Sc₂CF₂ in R3̄m (+2.25% biaxial strain parallel to (0001)) was studied in PET-MAD-S 1.6+D3(BJ) (machine-learned potential) (remark: without LO-TO splitting), where its highest-frequency Γ mode without LO–TO splitting equals 652 1/cm.
tantalum heminitride in P6₃/mmc (in the Mo₂N lattice) was studied in r2SCAN, where its lowest zone-center optical phonon frequency (negative if imaginary) equals 35.48 1/cm.
Within LDA, 4H-zinc(II) sulfide (+2.4% biaxial strain parallel to (0001)) is found to have a volume per atom of 20 Å3/atom. In experiments on unstrained ZnS (4-layer polytype, P63mc), the volume is 19.81 Å³/atom (diffraction).
Within PBEsol, InScLiCa in F4̄3m (remark: without LO-TO splitting) is found to have a highest-frequency Γ mode without LO–TO splitting of 281 1/cm.
Within HSE06, B₂NP in Pmc2₁ ((100) biaxial strain, ε_∥ = -3.6%, ε_⊥ = 0) is found to have a theoretical E_g^dir of 1.583 eV.
Within LAK, CoBaSiO₆ in P312 (remark: not the ground state; doubtful: it includes the strain energy of another functional's geometry) is found to have a formation enthalpy of -2.0 eV per atom.
Ge2ClF5 in I4mm was studied in evGW0@PBEsol, where its theoretical E_g equals 5.6 eV.
Within HSE06, SnHgNa₂SSe₃ in Cm is found to have a theoretical E_g of 1.6 eV.
Ru₂MoW in Pmmm was studied in PBEsol, where its K_0 equals 318 GPa.
Within r2SCAN, ZnCrF6 in R-3 is found to have a volume per atom of 12 Å3/atom.
Within PET-OMAD-S (machine-learned potential), Mg₂Pt₄Y₃Ca in C2 (remark: without LO-TO splitting) is found to have a highest-frequency Γ mode without LO–TO splitting of 326 1/cm.
NiPdIn₂ in P4/mmm (in the Mg₂PdNi lattice) was studied in r2SCAN, where its total magnetic moment per atom equals 0.0 μB per atom.
CdSc₂ in Cmcm was studied in PBEsol, where its theoretical E_g equals 0.0 eV.
SnCu₂Au₂Sb in I4mm ((001) biaxial strain, ε_∥ = +2%, ε_⊥ = 0) was studied in MACE-MPA-0 (machine-learned potential), where its strain-induced change in total energy equals 7.045 meV atom⁻¹ and its average in-plane normal stress (+ tensile, − compressive) equals 2.788 GPa.
Sc₂LaNO₂ in P3̄m1 was studied in r2SCAN+SOC, where its volume per atom equals 13 Å3/atom.
Ga₄Mg in I4/m was studied in BLYP, where its volume per atom equals 21 Å3/atom.
Within GW (G0W0 from HSE06), sulfuric anhydride in P2₁/c (+1% biaxial strain parallel to (010)) is found to have a theoretical E_g^dir of 9.799 eV.
VAlGaInAs₄ in Pm (+2.4% strain along [100], no Poisson relaxation) was studied in HSE06, where its theoretical E_g equals 1.1 eV.
AlAu₂Mg in P6₃/mmc was studied in PBEsol, where its DOS near E_F (about ±0.2 eV) equals 0.211 states/eV per atom, its isotropic shear modulus μ (Hill approximation) equals 47.75 GPa, its Hill-averaged Young's modulus equals 125.6 GPa, its C11 equals 189.3 GPa, its C12 equals 89.70 GPa and its C13 equals 73.49 GPa.
Li4HgP2 in R-3m was studied in evGW0@r2SCAN, where its theoretical E_g equals 1.4 eV.
SrSiO3 in Pm-3m (at 10 GPa) was studied in SG4, where its theoretical E_g equals 3.5 eV.
GaAl2P2As in P3m1 (at 1 GPa) was studied in LDA, where its theoretical E_g equals 1.3 eV.
NbTa₅N₆ in Imm2 was studied in vdW-DF3-opt2, where its theoretical E_g equals 0.0 eV.
P₂O in Pnma was studied in r2SCAN+D3(BJ) (remark: doubtful), where its volume per atom equals 15 Å3/atom.
Al₂GaScO₆ in R3m was studied in HSE06, where its theoretical E_g equals 4.9 eV.
Within PET-OMAD-S (machine-learned potential), lanthanum sesquiselenide in P2₁/m is found to have a formation enthalpy of -1.8 eV per atom. In the lab, La2Se3 (I-43d) shows a formation enthalpy of -223 kcal/mol (298 K).
Zn₃Mg₂Se₅ in R3m was studied in LDA+U, where its conduction-band effective mass equals 0.12 m0.
Mg₄IrPdLa₂ in Amm2 was studied in PBEsol, where its DOS near E_F (about ±0.2 eV) equals 0.588 states/eV per atom, its isotropic shear modulus μ (Hill approximation) equals 28.51 GPa, its Hill-averaged Young's modulus equals 74.23 GPa, its Poisson's ratio (Voigt–Reuss–Hill average) equals 0.302, its longitudinal sound speed in the polycrystalline material equals 4.034 km/s and its speed of sound (shear waves, polycrystal) equals 2.150 km/s.
AgK₂Sb in Cmcm (uniaxial strain ε = -2.25% along [100]) was studied in B3PW91, where its volume per atom equals 35 Å3/atom. As measured, unstrained AgK2Sb (C2221) has a volume of 33.97 Å³/atom (diffraction).
Within r2SCAN+D3(BJ), HfTa2Pt2S10 in C2/m (+1.5% biaxial strain in the (100) plane) is found to have a lattice constant a of 12.93 angstrom, a unit-cell edge length b of 3.532 angstrom, a c lattice constant of 13.46 angstrom, a crystallographic density D_x of 6.765 g/cm³, a mean distance to the closest neighbouring atom of 2.417 angstrom and a minimum first-shell coordination distance d_min of Pt of 2.380 angstrom.
AlGaInN₃ in P6₃mc was studied in r2SCAN, where its conduction-band effective mass equals 0.17 m0.
Within BEEF-vdW, GeBi₂SeTe₃ in R3m (+3.6% biaxial strain parallel to (112̄0)) is found to have a volume per atom of 35 Å3/atom.